DFT results

Sc4SbS2 (Cmcm); WC; near-Fermi-level density of states (DOS, window half-width ≈ 0.4 eV) 0.616 states/eV per atom
(100)-oriented Pt3Ti3Ge2Si surface (Imm2), 6.2 Å film; r2SCAN; mean nearest-neighbour (NN) spacing 2.495 Å; separation of the film's two opposite outermost atomic planes 4.320 Å; minimum interatomic distance 2.398 Å
Cd4MgSe5 (I-4); AK13; calculated widest band gap in the vicinity of the Fermi level 2.546 eV; calculated ε(lowest unoccupied) − ε(highest occupied) 2.546 eV
Ga3SeS2 (Cm), sheet, 2 layers; rVV10 (remark: doubtful); E_vac − E_CBM 4.3 eV
Ti3Ta (Imm2), (100) surface, 4.2 Å film; HSE06; workfunction 3.5 eV
(11-20)-oriented Zn4HgSeTe4 surface (R3m), 4.3 Å film; r2SCAN; E_vac − E_CBM 3.3 eV
Sn2CaTe3 (P-3m1); PBEsol; elastic Debye temperature θ_D 222.7 K
Al4IrCaSi2 (P4/mmm); HSE06; near-Fermi-level density of states (DOS, window half-width ≈ 0.4 eV) 0.169 states/eV per atom
NbNi2Zn3 (P4/mmm); PET-OMat-S (machine-learned potential); C44 106.6 GPa; VRH Poisson's ratio 0.364; polycrystalline longitudinal elastic wave velocity v_l 4.914 km s⁻¹; v_t (polycrystal) 2.272 km s⁻¹; elastic Debye temperature θ_D 320.6 K
Pt12NbAl17 (P-31m); PBEsol+DMFT; maximum long-time d-shell magnetic moment in the paramagnetic phase 0.196 Bohr magnetons; instantaneous d-shell moment (maximum over sites) 1.686 Bohr magnetons
AuPt5 (P4/mmm); PBEsol; near-Fermi-level density of states (DOS, window half-width ≈ 0.2 eV) 1.489 states/eV per atom
At2Br (C2); TASK; conduction-band effective mass 0.94 m₀
Al2AgCo2 (R3m), Pb substitutional on Al (next to 3 Ag, 6 Al and 3 Co), 1 in 14; WC; near-Fermi-level density of states (DOS, window half-width ≈ 0.4 eV) 0.822 states/eV per atom; spin polarization ratio near the Fermi energy -40.28 %; total spin magnetic moment of the cell 12.89 Bohr magnetons; maximum site-projected spin moment 1.595 Bohr magnetons
NiCoSi (Pnma); PBEsol; lattice constant a 4.919 Å; lattice constant b 3.648 Å; unit-cell parameter c 6.984 Å; vs expt.: a = 4.964 Å (powder, Guinier X-ray diffraction, on the paper's own axes)
V2CSi (P63/mmc), neutral Si vacancy, 32-atom cell; TM; near-Fermi-level density of states (DOS, window half-width ≈ 0.4 eV) 0.578 states/eV per atom
Au2Nb (P6/mmm), In substitutional on Nb, 1 in 9; r2SCAN; lattice constant a 4.682 Å; unit-cell parameter c 2.760 Å; ⟨d⟩ from the doped site to its 14 NNs 3.029 Å; volume change per atom 1.477 %